Calculated properties

With MS-B86bl, we obtain for BiCuOS in P4/nmm a volume per atom of 16.2 Å³ per atom. With rigid-ion Morse (force field), we obtain for gahnite (ZnAl2O4) ([110] axis strained uniaxially by -0.75%) a volume per atom of 9.3 Å³ per atom. As measured, unstrained ZnAl2O4 (Fd-3m) has a volume of 9.44 Å³/atom (diffraction). Calculations on LaSc2Ga3 in P4/mmm with r2SCAN+D3(BJ)-ATM yield a volume per atom of 20.8 Å³ per atom. With PET-OMat-S (machine-learned potential), we obtain for Sn7C in Amm2 a volume per atom of 30.6 Å³ per atom.